Simulation summary

compound; symmetry; system; experiment; method; result
4H-silicon carbide; -; Fe_Si center (site 2 of 2), 1 of 16 replaced; undoped SiC (4H, P63mc): band gap = 3.2 eV (scanning tunnelling spectroscopy); RS-DDH; "calculated max. energy gap near E_F 2.287 eV; calculated occupied-unoccupied gap 2.287 eV"
Cr4AuGaC2; P-6m2; -; -; PBEsol+DMFT; "largest paramagnetic-state d-shell local moment at long times 0.566 μB; max. instantaneous d moment 2.029 μB"